First-principles data

Q: What does DFT-PBEsol give for B20 NiSi (-2.4% uniaxial strain along [111])?
A: The density of states within about 0.2 eV of the Fermi level is 0.328 states/eV per atom, the energy relative to the unstrained cell is 4.182 meV/atom and the uniaxial stress, positive in tension is -4.635 GPa.

Task: estimate the DFT (r2SCAN) result for half-Heusler YPtSb.
Answer: volume 23.8 Å³ per atom
Measurements on YPtSb (F-43m) find a volume of 23.05 Å³/atom (diffraction).

Q: What does DFT (LDA) give for Mg2BrI3 [Pm] (-1.5% uniaxial strain along [010])?
A: The volume is 30.3 Å³ per atom.

Task: estimate the PBEsol+SOC result for wolframite-type NiMoO4 (remark: not the ground state).
Answer: magnetic moment 0.33 μB per atom